Simulation summary

| compound | space group | case | lab value | functional | remark | result |
|---|---|---|---|---|---|---|
| zinc-blende CdS | F-43m | +0.75% biaxial strain in the (111) plane | unstrained CdS (F-43m): volume = 24.81 Å³/atom (diffraction) | DFT-PBE | - | volume 26.3 Å³/atom |
| Ru4IrCu3Al6 | Amm2 | +1.5% biaxial strain in the (001) plane | - | DFT-r2SCAN | - | density of states within about 0.4 eV of the Fermi level 0.468 states/eV per atom; energy relative to the unstrained cell 6.671 meV/atom; mean in-plane stress, positive in tension 5.309 GPa |
| Ba2PbGeO6 | P4/mmm | on the lattice of Ba2PbSnO6 | - | DFT-HSE06 | - | calculated band gap 0.00 eV |
| Sc2ZnSi | P4/mmm | at 1.5 GPa | - | DFT-r2SCAN | - | density of states within about 0.2 eV of the Fermi level 0.593 states/eV per atom; mean Fermi velocity 3.223 10⁵ m/s |
| SnSi3 | P-4m2 | -3% biaxial strain in the (001) plane | - | DFT-PBE | - | energy relative to the unstrained cell 18.38 meV/atom; mean in-plane stress, positive in tension -4.233 GPa |
| RuCo2Cu | Cm | -3% biaxial strain in the (100) plane | - | DFT-PBE | - | lattice constant a 8.761 Å; lattice constant b 2.472 Å; lattice constant c 4.334 Å; density 10.17 g/cm³; mean distance to the nearest neighbour 2.472 Å; shortest distance from Cu to its first shell of neighbours 2.471 Å |
| GeSnS3Se | P3m1 | on the lattice of TiSnS3Se | - | PBE+D3(BJ) | - | mean distance to the nearest neighbour 2.522 Å; mean distance from the Ge site to its 6 nearest neighbours 2.507 Å |
| Al3B5As8 | Pm | - | - | PET-MAD-S 1.6 (machine-learned potential) | - | volume 17.6 Å³/atom |
| tetragonal Ruddlesden-Popper Sr3Hf2O7 | I4/mmm | - | - | PBE0 | - | calculated smallest direct gap 6.229 eV |
| Sb2Se2Te | - | two-dimensional crystal | - | DFT (LDA) | doubtful | electron affinity 4.69 eV |
| Nb6PtPd | P4/mmm | - | - | DFT-PBE | - | volume 17.3 Å³/atom |
| ordered MoS1.5Te0.5 | P-6m2 | P3m1 order with 15% unlike pairs | - | PBE+D3(BJ) | - | volume 18.8 Å³/atom |
| ordered WSe1.5Te0.5 | P-3m1 | P-3m1 order with 24% unlike pairs | - | PET-OMAD-S+D3(BJ) (machine-learned potential) | - | volume 19.8 Å³/atom |
| ordered Sn1.5Ge0.5SiN4 | Pm | +0.75% uniaxial strain along [010] | - | PET-OMat-S (machine-learned potential) | - | energy relative to the unstrained cell 0.742 meV/atom; uniaxial stress, positive in tension 2.190 GPa |
| ordered Sc0.5Ga0.25Al0.25N | P3m1 | -3% biaxial strain in the (0001) plane, other dimensions held | - | DFT-PBEsol | - | energy relative to the unstrained cell 29.02 meV/atom; mean in-plane stress, positive in tension -13.06 GPa |
| CdI2-type MgI2 | - | -1% biaxial strain in the (0001) plane | unstrained MgI2 (P-3m1): volume = 34.18 Å³/atom (150 K, diffraction) | CHGNet 0.3.0+D3(BJ) (machine-learned potential) | - | volume 32.8 Å³/atom |